Calculated properties

* rhombohedral LaOF in R-3m, (11-20) surface, 8.0 Å film: DFT (PBEsol) EA 1.12 eV
* nickel monosilicide (NiSi) in Pmmn: PET-OMat-S (machine-learned potential) mean atomic volume 11.6 A^3/atom; vs lab value: NiSi (Pnma): volume = 12.10 Å³/atom (diffraction)
* Si2CGe in R3m, neutral Ge-on-C antisite, under +0.5% of biaxial strain in the (0001) plane (on the ordered crystal's own axes), 28-atom cell, from the pure elements: DFT (PBE) ΔEf -0.70 eV
* delafossite AgAlO2 in R-3m, (11-20) surface, 4.4 Å film: HSE06@PBE computed direct band gap 2.781 eV
* GeSiCSn in P3m1, boron at the carbon position, with 11.1% boron and -3% equibiaxial strain parallel to (0001) in the ordered crystal's frame: DFT (PBEsol) mean density of states in a window of roughly ±0.4 eV centred on EF 0.100 states/eV per atom
* CdI2-type ferrous iodide, free-standing 2D crystal, N = 3 layers: rev-vdW-DF2 mean nearest-neighbour distance 2.803 Å, distance between the outermost atomic planes 16.68 Å, average interlayer spacing 6.718 Å
* PtS in P42/mmc, (101) surface, 12.1 Å film: HSE06@PBE computed Eg 1.35 eV; vs lab value: bulk PtS (P42/mmc): optical gap = 0.8 eV (298 K)
* PtCuAl4 (110) surface in Cmme, 6.6 Å thick: DFT (PBE) WF 4.27 eV